DFT results

Ga₂AlPAs₂ [No. 119] was studied in PET-OMat-S (machine-learned potential), where its bulk modulus K equals 66 GPa.

Within PET-OMAD-S (machine-learned potential), platinum ditelluride [No. 164] (remark: without LO-TO splitting) is found to have a highest-frequency Γ mode without LO–TO splitting of 172 cm^-1.

As measured, unstrained ZnTe (F-43m) has a volume of 28.08 Å³/atom (diffraction). Within vdW-DF-C09, ZnTe [F-43m] (+1% uniaxial strain along [111]) is found to have a volume per atom of 29.1 Å3/atom.

Within PBE+D3(BJ), B₂NP [No. 8] (-1.5% uniaxial strain along [010]) is found to have a volume per atom of 9.5 Å3/atom.

Experiment gives CuScO2 (3-layer polytype, R-3m) an optical gap of 3.88 eV (powder, UV-vis absorption spectra). 2H-copper scandium oxide [No. 194] was studied in DFT-PBEsol, where its calculated direct band gap equals 2.299 eV.

Within DFT-r2SCAN, TaNi2 [I4/mmm] is found to have an enthalpy of formation of -0.32 eV/atom.

Within GFN1-xTB (tight binding), InAl₂PAs₂ [No. 156] is found to have a volume per atom of 23.1 Å3/atom.

Within DFT-PBEsol, HfMoVC₂ [No. 160] is found to have an in-plane ρλ product of 16.34 10⁻¹⁶ Ω m², a (ρλ)_c of 18.01 10⁻¹⁶ Ω m², a Poisson's ratio (Voigt–Reuss–Hill average) of 0.254, an aggregate compressional wave velocity VP of 6.596 km/s, a transverse wave speed cT in a polycrystalline solid of 3.786 km/s and a θD from elastic constants of 549.9 K.

rock-salt CaS [Fm-3m] was studied in revPBE, where its direction-averaged hole mass mh (harmonic mean) equals 0.501 m_0.

ordered AlAs₀.₅Sb₀.₅ [No. 115] (at 2 GPa) was studied in DFT-r2SCAN, where its direction-averaged hole mass mh (harmonic mean) equals 0.233 m_0.

Measurements on KLiSe (P4/nmm) find a volume of 24.62 Å³/atom (diffraction). KLiSe [No. 129] was studied in WC, where its volume per atom equals 24.0 Å3/atom.

Measurements on BP (zincblende, F-43m) at ambient pressure find an electron mass of 0.67 m_e (300 K). Within DFT (LDA), c-boron phosphide (at 8 GPa) is found to have a me* of 0.31 m_0.

Within DFT-PBEsol, α-B [R-3m] (at 10 GPa) is found to have a relative change in volume ΔV/V0 of -4.117 %.

Within DFT-PBEsol, ordered Si₀.₅Sn₀.₅ [No. 187] (+0.75% biaxial strain in the (0001) plane) is found to have a θD from elastic constants of 308.4 K.

Within MACE-MPA-0 (machine-learned potential), W₂Ta [No. 164] is found to have a volume per atom of 16.7 Å3/atom.

Within DFT-PBEsol, half-Heusler MgCuBi is found to have a bulk modulus K of 65 GPa.

Mg₂TiSnO₆ [No. 146] was studied in PET-OMAD-S (machine-learned potential), where its arithmetic mean of the Voigt and Reuss shear moduli equals 77.49 GPa, its E_Hill equals 199.1 GPa, its ω_max(Γ) of the simulation cell equals 658.5 cm^-1, its energy of mixing ΔE_mix (reference states: MgTiO₃ and MgSnO₃, both in space group R-3) equals 31.77 meV atom⁻¹, its Poisson's ratio (Voigt–Reuss–Hill average) equals 0.285 and its aggregate compressional wave velocity VP equals 7.332 km/s.

Within DFT-r2SCAN, L11 PtCu [No. 166] is found to have a volume per atom of 13.6 Å3/atom.

AlBN₂ [No. 6] (+1.8% shear strain between [010] and [100]) was studied in GW (G0W0@PBE), where its calculated band gap Eg equals 2.99 eV.

Within MACE-MPA-0 (machine-learned potential), HfVWC₂ [No. 160] (remark: without LO-TO splitting) is found to have a highest-frequency Γ mode without LO–TO splitting of 620 cm^-1.

Measurements on LiNbO3 (R3c) at ambient pressure find a C33 of 240.1 GPa (single crystal, constant electric field, Brillouin scattering), a C44 of 60 GPa (single crystal, constant field), a longitudinal speed of sound of 7.4 km/s and a Debye temperature of 503 K. Measurements on LiNbO3 (trigonal, R3c) at ambient pressure find a Poisson's ratio of 0.258 (single crystal, 293 K, Hill average of single-crystal constants, adiabatic, resonance) and a transverse speed of sound of 3.777 km/s (single crystal, 293 K, Hill average of single-crystal constants, adiabatic, resonance). Within DFT-PBEsol, ferroelectric LN [No. 161] (at 16 GPa) is found to have a second-order elastic constant C33 of 293.4 GPa, a second-order elastic constant C44 of 87.11 GPa, a Poisson's ratio (Voigt–Reuss–Hill average) of 0.300, an aggregate compressional wave velocity VP of 7.450 km/s, a transverse wave speed cT in a polycrystalline solid of 3.981 km/s and a θD from elastic constants of 626.7 K.

Zr₂N₂S [No. 164] (+1% biaxial strain in the (0001) plane) was studied in DFT-PBE, where its direction-averaged hole mass mh (harmonic mean) equals 0.426 m_0, its strain energy equals 2.921 meV atom⁻¹ and its avg. in-plane stress (+ = tension) equals 3.087 GPa.

Within optB86b-vdW, B2 cobalt aluminide (+1% uniaxial strain along [001]) is found to have a (ρλ)_c of 15.16 10⁻¹⁶ Ω m², a strain energy of 0.831 meV atom⁻¹ and a σ (uniaxial, tension positive) of 2.133 GPa.

Within rev-vdW-DF2, ordered Ta₀.₇₅Nb₀.₂₅C [No. 139] is found to have a N(E) within ~0.2 eV of EF of 0.336 states/eV per atom.